With hybrid DFT (HSE06), we obtain for scheelite-type yttrium orthovanadate [I4<sub>1</sub>/a, #88] a calculated band gap of 4.49 eV. Experimentally, YVO4 (zircon, I41/amd) has a band gap of 3.8 eV (single crystal, optical absorption and reflectance).

Calculations on the point defect Ga<sub>Cd</sub> (site 2 of 3) in monoclinic Cd<sub>5</sub>HgO<sub>6</sub> [C2/m, #12] (site fraction 1/15) with hybrid DFT (HSE06) yield a density of states within about 0.4 eV of the Fermi level of 0.034 states/eV per atom.

Calculations on the (1 0 0) facet of tetragonal Cs<sub>2</sub>OsCl<sub>5</sub>Br [I4mm, #107] (7.3-Å-thick slab) with DFT (PBEsol) yield a surface energy of 0.11 J/m2.

Calculations on orthorhombic Nb<sub>5</sub>Co<sub>5</sub>RuPt [Imm2, #44] with DFT (PBEsol) yield a volume of 13.9 Å³/atom.

With mBEEF, we obtain for the (11-20) facet of trigonal NiPtBi<sub>2</sub> [P-3m1, #164] (10.7-Å-thick slab) a density of states within about 0.2 eV of the Fermi level of 0.543 states/eV per atom.

Calculations on an isolated sheet of Mo<sub>2</sub>SeTe<sub>3</sub> with DFT (LDA) yield a density of states within about 0.4 eV of the Fermi level of 0.317 states/eV per atom.

Calculations on the (010) surface of ScHfGe4 [Amm2] (7.6 Å film) with r²SCAN-L (remark: doubtful: it includes the strain energy of another functional's geometry) yield a surface energy of 1.49 J/m2.

Calculations on the (10-10) surface of La3In2Ga [P-3m1] (9.4 Å film) with DFT (PBEsol) yield a surface energy of 0.96 J/m2.

With mBEEF, we obtain for a (100) film of BaRhPdSb2 (about 9 Å thick (on the ordered crystal's own axes), with Co for the outermost Rh) a density of states within about 0.2 eV of the Fermi level of 0.516 states/eV per atom, a spin polarisation near the Fermi level of -1.86 % and a largest spin moment on one atom of 1.538 μB.

With DFT (r2SCAN), we obtain for the point defect S<sub>Te</sub> in NaCl-type indium monotelluride (site fraction 1/16) a lattice constant a of 6.199 Å, a mean distance from the doped site to its 6 nearest neighbours of 2.947 Å and a change in volume per atom of -1.516 %.

With r²SCAN+SOC, we obtain for Zn substituting for In in Ti2NbIn [Fm-3m] (1 in 8) a density of states within about 0.4 eV of the Fermi level of 0.946 states/eV per atom.

Calculations on the point defect P<sub>Se</sub> (site 4 of 5) in trigonal Hf<sub>4</sub>S<sub>3</sub>Se<sub>5</sub> [P3m1, #156] (site fraction 1/20) with M05-2X (remark: doubtful: a missing or small moment may come from starting with too little spin, or none) yield a calculated widest gap near the Fermi level of 1.349 eV, a calculated gap between filled and empty levels of 0.000 eV, a net spin moment of the cell of 0.000 μB and a largest spin moment on one atom of 0.000 μB.

Calculations on the (10-10) facet of trigonal Hf<sub>2</sub>VN<sub>3</sub> [P-3m1, #164] (10.8-Å-thick slab) with hybrid DFT (HSE06) (remark: doubtful) yield a calculated band gap of 0.00 eV.

Calculations on the point defect Sb<sub>Ti</sub> in tetragonal Rb<sub>2</sub>Cu<sub>2</sub>TiS<sub>4</sub> [P4<sub>2</sub>/mcm, #132] (site fraction 1/4) with hybrid DFT (HSE06) (remark: doubtful) yield a calculated widest gap near the Fermi level of 0.954 eV, a net spin moment of the cell of 0.000 μB and a largest spin moment on one atom of 0.000 μB. In the lab, undoped Rb2Cu2TiS4 (P42/mcm) shows a band gap of 2.19 eV (optical absorption).

With DFT (PBEsol), we obtain for the (0 1 0) facet of monoclinic La<sub>4</sub>AuBr<sub>5</sub> [C2/m, #12] (8.1-Å-thick slab) a work function of 2.98 eV.

Calculations on the point defect Ti<sub>Zr</sub> in tetragonal Zr<sub>2</sub>Co [I4/mcm, #140] (site fraction 1/16) with DFT (PBEsol) yield a substitution energy of 0.14 eV.

With HISS, we obtain for the point defect Pb<sub>Al</sub> (next to 4 P) in orthorhombic Al<sub>4</sub>P<sub>3</sub>As [Pmm2, #25] (site fraction 1/16) a calculated widest gap near the Fermi level of 1.334 eV, a calculated gap between filled and empty levels of 0.377 eV, a net spin moment of the cell of 1 μB and a largest spin moment on one atom of 0.125 μB.

Calculations on tetragonal TiMn<sub>2</sub>Cd [P4/mmm, #123] with r²SCAN-L (remark: doubtful) yield a net moment of 0.98 μB/atom.

With hybrid DFT (HSE06), we obtain for the (010) surface of Pb4SnSTe4 [Cm] (9.1 Å film) a calculated smallest direct gap of 1.341 eV.

With PET-OMAD-S (machine-learned potential), we obtain for the point defect Li<sub>Cu</sub> in cubic Ca<sub>4</sub>Cu [Pm-3m, #221] (site fraction 1/8) a substitution energy of 0.78 eV.

Calculations on the neutral point defect Nb<sub>Ga</sub> in trigonal TiNbGaC [P-3m1, #164] (32-atom cell, μ<sub>i</sub> = μ<sub>i</sub>(pure element)) with PET-OMat-S (machine-learned potential) yield a defect formation energy of 1.63 eV.

Calculations on a (001)-oriented surface of Tl₂RuCl₂Br₄ [C2/m] (11.6 Å thick film) with DFT (r2SCAN) yield an ionization energy of 5.91 eV.

Calculations on orthorhombic ZrNbFe<sub>2</sub>Co<sub>2</sub> [Imm2, #44] with DFT (r2SCAN) yield a density of states within about 0.4 eV of the Fermi level of 1.021 states/eV per atom, a spin polarisation near the Fermi level of -10.10 % and a largest spin moment on one atom of 2.241 μB.

Calculations on the neutral point defect Si<sub>Sn</sub> (site 4 of 5) in monoclinic Sn<sub>5</sub>Ge<sub>4</sub>Si [Cm, #8] (calculated in a cell of 30 atoms) with MS1 yield a density of states within about 0.4 eV of the Fermi level of 0.062 states/eV per atom.

Calculations on the neutral point defect Cd<sub>Zn</sub> (site 1 of 5) in orthorhombic Cd<sub>3</sub>Zn<sub>5</sub>Se<sub>8</sub> [Pmm2, #25] (32-atom cell, μ<sub>i</sub> = μ<sub>i</sub>(pure element)) with DFT (r2SCAN) yield a defect formation energy of 0.21 eV.

With hybrid DFT (HSE06), we obtain for the (100) surface of ZnSeF [C2] (6.8 Å film) an electron affinity of 4.81 eV.

Calculations on the (10-10) facet of trigonal WMoC [P-3m1, #164] (5.3-Å-thick slab) with DFT (PBEsol) yield a surface energy of 3.30 J/m2.

With hybrid DFT (HSE06), we obtain for the (0 1 0) facet of monoclinic Cs<sub>2</sub>Cd<sub>2</sub>SnTe<sub>4</sub> [C2/m, #12] (4.6-Å-thick slab) a calculated band gap of 2.08 eV.

With HISS, we obtain for the neutral point defect H<sub>i</sub> in orthorhombic V<sub>4</sub>C<sub>3</sub> [Cmmm, #65] (calculated in a cell of 28 atoms) a density of states within about 0.4 eV of the Fermi level of 0.391 states/eV per atom.

With hybrid DFT (HSE06), we obtain for tetragonal Ti<sub>4</sub>CuNi [P4/mmm, #123] a calculated band gap of 0.00 eV.

Calculations on the point defect Cu<sub>Zn</sub> in tetragonal AgZn<sub>2</sub>InTe<sub>4</sub> [I-42m, #121] (site fraction 1/8) with DFT (r2SCAN) yield a calculated widest gap near the Fermi level of 0.985 eV and a calculated gap between filled and empty levels of 0.000 eV.

With DFT (PBEsol), we obtain for the (100) surface of Pt2Ni [I4/mmm] (6.8 Å film) a density of states within about 0.2 eV of the Fermi level of 1.739 states/eV per atom, a spin polarisation near the Fermi level of -35.00 % and a largest spin moment on one atom of 0.856 μB.